monoclinic AlGa3Sc2N6 (No. 12) | MACE-MPA-0 (machine-learned potential) | lowest ω_opt(Γ) (< 0 if imaginary): 65.71 1/cm
trigonal AlBaAsPO8 (No. 156) | optB88-vdW | electronic density of states near the Fermi level (within about 0.4 eV): 0.538 states/eV per atom
tetragonal Ru2TaHf3 (No. 123), neutral Ru-on-Ta antisite defect, 24-atom supercell | DFT-PBEsol | mean outward relaxation of the nearest neighbours around the defect: -0.032 angstrom | maximum change in position of a host atom: 0.062 angstrom
Ba2Au6Tl3In3 (Pm) | DFT-HSE06 | formation energy: -0.43 eV per atom
CaTi2O4-type Al2MgO4 | DFT-PBEsol | incompressibility: 208 GPa [expt.: bulk modulus 204 GPa (powder, X-ray diffraction in a helium-loaded diamond anvil cell)]
cubic Sn2Ir(311) (No. 225), slab thickness = 9.6 Å | DFT-HSE06 | electronic density of states near the Fermi level (within about 0.2 eV): 0.457 states/eV per atom
orthorhombic VK2Cl3F (No. 71), Se at the Cl position (next to 1 V), 1 out of 15 | r2SCAN+D3(BJ)-ATM (remark: not the ground state; doubtful: it includes the strain energy of another functional's geometry) | substitution energy E_sub: 1.94 eV
monoclinic PdPtTe2Se2 (No. 14), Bi at the Te position, 1 out of 8 | DFT-r2SCAN | lattice parameter along the a axis: 6.450 angstrom | cell length b: 6.415 angstrom | lattice parameter c: 6.478 angstrom | mean distance between the dopant and its 4 nearest neighbours: 2.800 angstrom | atomic volume change ΔΩ/Ω0: 0.473 %
tetragonal Fe4ScSi2(001) (No. 136), slab thickness = 7.4 Å | HISS (remark: doubtful) | WF: 4.43 eV
tetragonal WTa8(100) (No. 139), slab thickness = 9.8 Å | DFT-PBEsol | specific surface energy: 2.83 J/m²
Ca6NiSb2 (P-62m), Sn substituting for Sb, 1 in 12 | DFT-PBEsol | electronic density of states near the Fermi level (within about 0.4 eV): 0.619 states/eV per atom
spinel ZnGa2O4 (Fd-3m), Au substituting for Ga, 25% Au | DFT-HSE06 | calculated largest spacing between adjacent energy levels near the Fermi level: 1.137 eV | calculated highest occupied to lowest unoccupied eigenvalue gap: 0.000 eV
orthorhombic Ga3Sr2(100) (No. 43), slab thickness = 10.4 Å | DFT-r2SCAN | calculated band-gap energy: 0.00 eV
hexagonal MnHf6P2 (No. 189) | MACE-MPA-0 (machine-learned potential) | incompressibility: 139 GPa
tetragonal CuHf3(110) (No. 123), slab thickness = 11.0 Å | DFT-HSE06 | electronic density of states near the Fermi level (within about 0.2 eV): 0.896 states/eV per atom
orthorhombic Li2NaAsO4(110) (No. 31), slab thickness = 8.4 Å | HISS | ionisation energy: 7.36 eV
orthorhombic Al4RuMo(100) (No. 65), slab thickness = 9.0 Å | vdW-DF-C09 (remark: doubtful: it includes the strain energy of another functional's geometry) | specific surface energy: 2.04 J/m²
monoclinic V2GeO6(100) (No. 12), slab thickness = 6.9 Å | PBEsol+DMFT | calculated band-gap energy: 0.00 eV
tetragonal Al2Cr(001) (No. 141), slab thickness = 5.8 Å | DFT (LDA) | total magnetic moment per atom: 1.02 μB per atom
La2Pt3AuAl4 (P-4m2), neutral Pt vacancy (5-fold site), 40-atom cell | DFT-r2SCAN | electronic density of states near the Fermi level (within about 0.4 eV): 0.624 states/eV per atom
hexagonal Al3Ta4 (No. 191) | r2SCAN+D3(BJ)+SOC | electronic density of states near the Fermi level (within about 0.4 eV): 0.690 states/eV per atom
Ca4MgSn3 (C2/c), neutral Ca-on-Sn antisite (next to 8 Ca and 2 Sn), 32-atom cell, from the pure elements | PET-OMAD-S (machine-learned potential) | E_form: 2.03 eV
WMoSSe3 (P21/m) | TM | calculated band-gap energy: 0.95 eV
trigonal Sn2Al3CoZr3 (No. 157), neutral Co-on-Sn antisite defect, 27-atom supercell | DFT-PBEsol | total spin moment ms of the cell: 0.000 μ_B | largest local spin magnetic moment μ_spin: 0.000 μ_B